DFT results

compound	space group	case	experimental value	method	volume [Å³ per atom]
Cu4Cd2SnSiS2Se6	Cm	+1% uniaxial strain along [001]	-	r²SCAN	23
C2H2N2S	Pnma	-	-	rVV10	14
phi-AgIn2	I4/mcm	+1.5% uniaxial strain along [110]	unstrained AgIn2 (I4/mcm): volume 22.17 Å³/atom (diffraction)	r²SCAN	22
Zn2TiTe4	I-42m	-	-	r²SCAN	32
Chevrel-phase Mo3S4	-	at 9 GPa	Mo3S4 (R-3) at ambient pressure: volume 18.99 Å³/atom (diffraction)	PET-MAD-S 1.6 (machine-learned potential)	17
TiN2	Pnnm	-	-	GGA-PBEsol	9
TaN	P63/mmc	at 1.5 GPa	TaN (P63/mmc) at ambient pressure: volume 9.89 Å³/atom (diffraction)	optB86b-vdW	11
Nb2C	P-3m1	+2.25% biaxial strain in the (10-10) plane	-	GGA-PBEsol	14
CrN	I4/mmm	-	CrN (Fm-3m): volume 8.92 Å³/atom (diffraction)	GGA-PBEsol	8
ZrAu3S4	P-43m	-	-	MS2	26
CdZn3Te4	I-42m	-	-	GGA-PBEsol	29
ZrTiSi	I4/mmm	-	-	TM	17
C9Fe3O9Te2	P-1	at 1.5 GPa	C9Fe3O9Te2 (P-1) at ambient pressure: volume 17.23 Å³/atom (diffraction)	rVV10	15
Sc2AsTe	R-3m	+3% uniaxial strain along [11-20]	-	HSE	23
Rh	-	+1.2% uniaxial strain along [111]	unstrained Rh (Fm-3m): volume 13.75 Å³/atom (diffraction)	PET-MAD-S 1.6 (machine-learned potential)	14
IrGe	Pnma	-	volume 15.37 Å³/atom (diffraction)	SevenNet-0 (machine-learned potential)	16